DFT results

BaCdAsF (P4/nmm, #129) | MACE-MPA-0 (machine-learned potential) | average volume per atom: 24.6 A^3/atom
AlInGa2O6 (P-3m1) | vdW-DF | average volume per atom: 11.5 A^3/atom
Ta5VN6 (P-6) | PET-MAD-S 1.6 (machine-learned potential) | average volume per atom: 11.1 A^3/atom
CeAuSb₂ (P4/nmm, #129) | MACE-MPA-0 (machine-learned potential) | average volume per atom: 25.0 A^3/atom
Mg₂Cd₃SeTe₄ (Cm, #8), -1.5% uniaxial strain along [010] | PET-OMat-S (machine-learned potential) | average volume per atom: 33.9 A^3/atom
NbSeTe (P3̄m1, #164) | PBE+D3(BJ) | average volume per atom: 23.4 A^3/atom
MgSiN2 (P3m1) | PET-MAD-S 1.6 (machine-learned potential) | average volume per atom: 10.8 A^3/atom
Pb (Fm-3m) | PBEsol+SOC | average volume per atom: 30.1 A^3/atom; vs observed: volume 30.32 Å³/atom (diffraction)
SnGeSi (Cm, #8), +0.8% biaxial strain in the (100) plane | optB88-vdW | average volume per atom: 27.1 A^3/atom
antiperovskite CdCNi3 (Pm-3m) | r2SCAN | average volume per atom: 11.2 A^3/atom
SnF₂ (Fm3̄m, #225) | LDA | average volume per atom: 15.6 A^3/atom; vs observed: SnF2 (P212121): volume 18.11 Å³/atom (diffraction)
LiZnN (F-43m) | CHGNet 0.3.0 (machine-learned potential) | average volume per atom: 10.0 A^3/atom; vs observed: volume 9.67 Å³/atom (diffraction)
NiTi₂ (Fm3̄m, #225) | r2SCAN | average volume per atom: 16.4 A^3/atom; vs observed: NiTi2 (Fd-3m): volume 14.94 Å³/atom (diffraction)
FeRhPd₂ (Fm3̄m, #225) | MACE-MPA-0 (machine-learned potential) | average volume per atom: 14.9 A^3/atom
ordered W₀.₅Mo₀.₅S₃ (Amm2, #38) | vdW-DF-cx | average volume per atom: 20.4 A^3/atom
antiperovskite Mn₃GaC, spins ferromagnetic | PW91 (remark: doubtful) | average volume per atom: 11.5 A^3/atom; vs observed: Mn3GaC (Pm-3m): volume 11.83 Å³/atom (diffraction)
InAlAsSb (Pmm2) | PBE | average volume per atom: 29.7 A^3/atom
Tl₂Y₂S₃O (Pm, #6), +1% biaxial strain in the (001) plane | PBEsol | average volume per atom: 23.9 A^3/atom
ordered AlAs₀.₅Sb₀.₅ (P4̄m2, #115) | PBE | average volume per atom: 26.7 A^3/atom
Hf₄N₃ (I4/mmm, #139), +1% biaxial strain in the (001) plane | r2SCAN | average volume per atom: 13.4 A^3/atom
Hf3As4 (I-43d) | PET-OMat-S (machine-learned potential) | average volume per atom: 19.3 A^3/atom
wurtzite GaSb | LDA | average volume per atom: 27.6 A^3/atom
ordered Zr₀.₂₅Ti₀.₇₅O₂ (P4̄m2, #115), +1.2% biaxial strain in the (001) plane | rigid-ion Morse (force field) | average volume per atom: 12.4 A^3/atom
Sn2CSi5 (Cmm2), -2.25% uniaxial strain along [010] | r2SCAN | average volume per atom: 20.1 A^3/atom
BeAl (P6̄m2, #187), at 6 GPa | r2SCAN | average volume per atom: 11.9 A^3/atom
Ge₃C (R3m, #160) | MACE-MPA-0 (machine-learned potential) | average volume per atom: 16.9 A^3/atom
GeSi6 (R3m), +2% biaxial strain in the (0001) plane | GFN1-xTB (tight binding) | average volume per atom: 22.9 A^3/atom
VTa (Cmmm, #65) | PBE | average volume per atom: 16.1 A^3/atom
TaWMo₂Se₈ (Pmm2, #25) | PBE+D3(BJ) | average volume per atom: 20.1 A^3/atom
ordered ZnSe₀.₂Te₀.₈ (Imm2, #44), +0.75% biaxial strain in the (001) plane | PET-OMat-S+D3(BJ) (machine-learned potential) | average volume per atom: 27.2 A^3/atom
ordered SnS₀.₂₅Se₀.₇₅ (Pmmm, #47) | r2SCAN | average volume per atom: 26.6 A^3/atom
TlInP₂ (R3m, #160), -1% biaxial strain in the (11-20) plane | PBE | average volume per atom: 27.1 A^3/atom